Q: What does PET-OMAD-S (machine-learned potential) give for B$_2$NP [P3m1] (+1% biaxial strain in the (10-10) plane)?
A: The volume is 8.8 Å³ per atom.

Q: What does r2SCAN meta-GGA give for zinc-blende AlSb?
A: The volume is 29.5 Å³ per atom.
In experiments on it, the volume is 28.86 Å³/atom (diffraction).

Task: estimate the DFT (PBEsol) result for Y$_2$NiGe [Amm2].
Answer: volume 21.0 Å³ per atom

Q: What does PET-MAD-S 1.6 (machine-learned potential) give for Zr$_8$AgAuIn$_2$ [C2/m] (+2% biaxial strain in the (001) plane) (remark: doubtful: it relaxed to a cell whose proportions differ from the given one's by over 8%)?
A: The volume is 21.8 Å³ per atom.

Q: What does r2SCAN+rVV10 give for TiRh$_7$ [Fm-3m]?
A: The volume is 13.7 Å³ per atom.

Q: What does r2SCAN-L give for ZrP [R3m]?
A: The volume is 18.7 Å³ per atom.
Experiment gives ZrP (Fm-3m) a volume of 18.30 Å³/atom (diffraction).

Q: What does DFT-LDA give for BiSbAlS4Br [Cm] (-0.8% biaxial strain in the (001) plane)?
A: The volume is 22.1 Å³ per atom.

Task: estimate the DFT (PBEsol) result for Na$_2$LiSe$_3$ [Cm].
Answer: volume 24.5 Å³ per atom